DFT results

r²SCAN run on Zr5N2 in C2/c finished: theoretical band gap = 0.00 eV
r²SCAN run on GaIn2O4 in Fd-3m finished: shear modulus = 50 GPa, Young's modulus = 135 GPa
r2SCAN+rVV10 run on Th3O4Te2 in I4/mmm finished: density = 9.22 g/cm³, energy above competing phases = 10 meV/atom, cohesive energy = 7.30 eV/atom
r2SCAN+rVV10 run on HLiPd in P4/mmm finished: net magnetic moment = 0.00 μB/atom
r²SCAN run on RhSn10Ge4SbO32 in Fmmm finished: formation energy = -1.75 eV/atom
r²SCAN run on Bi2Ca2O7 in Pnma finished: volume = 14.1 Å³/atom
r2SCAN+rVV10 run on Bi3S6Sb in P21/m finished: bulk modulus = 36 GPa
r²SCAN run on NaCaHO in Pm finished: volume = 13.8 Å³/atom
r²SCAN run on Hf2TeO7 in P21/c finished: density = 8.07 g/cm³, energy above competing phases = 65 meV/atom, cohesive energy = 6.09 eV/atom
r²SCAN run on AlF3 in Cmmm finished: formation energy = -3.84 eV/atom; vs experimental value: AlF3 (R-3c): formation enthalpy = -1511 kJ/mol, or -3.914 eV/atom (298.15 K, evaluated thermochemical table)
r²SCAN run on O5Sn2Zn in Cmcm finished: density = 6.08 g/cm³, energy above competing phases = 85 meV/atom, cohesive energy = 4.50 eV/atom
r2SCAN+U ΔSCF, scaled to measurement run on CaLiLuMg3N4 in Pc finished: estimated energy of Ce³⁺'s lowest 4f-5d absorption = 1.66 eV
r²SCAN run on In3O4 in Fd-3m finished: elongation of the equilibrium shape = 1, flatness of the equilibrium shape = 1, mean surface energy of the equilibrium shape = 0.41 J/m², formation energy of a 5 nm particle = -1.598 eV per atom
r²SCAN run on Au2Nb3Pt3 in P42/n finished: bulk modulus = 229 GPa
r²SCAN run on Ba3Ge4Se in I4/mcm finished: formation energy = -1.09 eV/atom
HSE run on Ca12O25Te4 in P1 finished: theoretical least direct gap = 4.64 eV, theoretical band gap with spin-orbit coupling = 4.64 eV